[r²SCAN+SOC] monoclinic ordered Sr₂.₅Ca₀.₅Ag₂Hg (C2/m, #12), same cell size and shape as Sr₅CaAg₄Zn₂: density of states within about 0.4 eV of the Fermi level = 0.668 states/eV per atom
[rVV10] monoclinic ordered SnPtS₃Te₀.₅Se₀.₅ (Cm, #8) (remark: doubtful: it relaxed to a cell whose proportions differ from the given one's by over 8%): density of states within about 0.4 eV of the Fermi level = 0.195 states/eV per atom, energy of mixing from SnPtS3Se and SnPtS3Te in the P3m1 structure = -0.128 meV/atom
[PBEsol] monoclinic Sn₃Cd₃Se₂Te₄ (C2/m, #12), same cell size and shape as Pb₃Sn₃Se₂Te₄: density of states within about 0.4 eV of the Fermi level = 0.185 states/eV per atom
[PBEsol+SOC] Fe3N2 (I4/mmm), +1.5% uniaxial strain along [100] (remark: not the ground state): density of states within about 0.4 eV of the Fermi level = 1.171 states/eV per atom, largest spin moment on one atom = 2.548 μB, largest orbital moment on one atom, in size = 0.067 μB
[r2SCAN] orthorhombic PtSrAs (Fdd2, #43): density of states within about 0.4 eV of the Fermi level = 0.393 states/eV per atom
[rMS-RPBEl] trigonal Fe₂CaBa₃Se₉ (P3m1, #156) (remark: not the ground state): density of states within about 0.4 eV of the Fermi level = 0.494 states/eV per atom, largest spin moment on one atom = 3.083 μB
[HISS] tetragonal PdAgTi₄Zr₆ (I4/mmm, #139): density of states within about 0.4 eV of the Fermi level = 0.738 states/eV per atom
[r²SCAN+D3(BJ)] Zr2Ti2SiGe (Imma): density of states within about 0.4 eV of the Fermi level = 0.764 states/eV per atom, energy of mixing from ZrTiSi and ZrTiGe in the P4/nmm structure = 0.456 meV/atom
[mBEEF] In4Al2NSb5 (Pm): density of states within about 0.4 eV of the Fermi level = 0.146 states/eV per atom
[r²SCAN+rVV10] orthorhombic PtCo (Pmma, #51) (remark: not the ground state): density of states within about 0.4 eV of the Fermi level = 0.840 states/eV per atom, largest spin moment on one atom = 2.190 μB [experiment: PtCo (P4/mmm): ordered moment = 1.7 μB (for Co, on a powder)]
[r2SCAN] triclinic AlAuPd₄ (P-1, #2): density of states within about 0.4 eV of the Fermi level = 0.533 states/eV per atom, highest zone-centre vibration of the computed cell = 239.6 cm⁻¹
[HSE06] rhombohedral CuPt₃Ca₂ (R-3m, #166): density of states within about 0.4 eV of the Fermi level = 0.382 states/eV per atom
[PBEsol] monoclinic Bi₆Y₃Lu₂La (C2/m, #12): density of states within about 0.4 eV of the Fermi level = 0.177 states/eV per atom, shear modulus (Hill average) = 32.13 GPa, Young's modulus (Hill average) = 81.44 GPa, highest zone-centre vibration of the computed cell = 163.0 cm⁻¹, energy of mixing from LaYBi2 and LuYBi2 in the R-3m structure = 9.647 meV/atom, Poisson's ratio (Hill average) = 0.267
[SOGGA] orthorhombic In₂PdLa (Cmcm, #63): density of states within about 0.4 eV of the Fermi level = 0.565 states/eV per atom
[r²SCAN+SOC] monoclinic AgPd₂Lu (C2/m, #12): density of states within about 0.4 eV of the Fermi level = 0.355 states/eV per atom
[HSE12s] Fe2Co (C2/m): density of states within about 0.4 eV of the Fermi level = 0.279 states/eV per atom, spin polarisation near the Fermi level = -19.26 %, largest spin moment on one atom = 3.445 μB
[vdW-DF2] triclinic Ni₃Ru₃W₂MoNb₃ (P-1, #2): density of states within about 0.4 eV of the Fermi level = 0.781 states/eV per atom
[HSE06] monoclinic AuNaF₂ (P2₁/m, #11): density of states within about 0.4 eV of the Fermi level = 0.166 states/eV per atom
[LDA] Y4Cu2LiAgC2 (I4/mmm): density of states within about 0.4 eV of the Fermi level = 0.758 states/eV per atom
[HSE06] tetragonal Sn₈Cu₂AgIn (I4/mmm, #139): density of states within about 0.4 eV of the Fermi level = 0.365 states/eV per atom, elastic constant C11 = 82.89 GPa, elastic constant C12 = 37.52 GPa, elastic constant C13 = 49.94 GPa, elastic constant C33 = 65.33 GPa, elastic constant C44 = -7.91 GPa
[OFR2] La2Au4ZnCd3 (C222): density of states within about 0.4 eV of the Fermi level = 0.529 states/eV per atom
[r2SCAN] tetragonal Al₂ZnY₃ (P4/mmm, #123): density of states within about 0.4 eV of the Fermi level = 0.486 states/eV per atom
[HSE06] orthorhombic MoHfGe (Pnma, #62), +1% equibiaxial strain in (010), other strain components zero: density of states within about 0.4 eV of the Fermi level = 0.339 states/eV per atom, energy relative to the unstrained cell = 4.597 meV/atom, mean in-plane stress, positive in tension = 4.227 GPa
[r2SCAN] tetragonal ordered Mg₀.₅Zn₀.₅Hf₁.₅Zr₀.₅ (I4/mmm, #139): density of states within about 0.4 eV of the Fermi level = 0.706 states/eV per atom, shear modulus (Hill average) = 43.88 GPa, Young's modulus (Hill average) = 113.0 GPa, highest zone-centre vibration of the computed cell = 249.7 cm⁻¹, energy of mixing from MgZr4Zn and MgHf4Zn in the P4/mmm structure = 10.31 meV/atom, Poisson's ratio (Hill average) = 0.288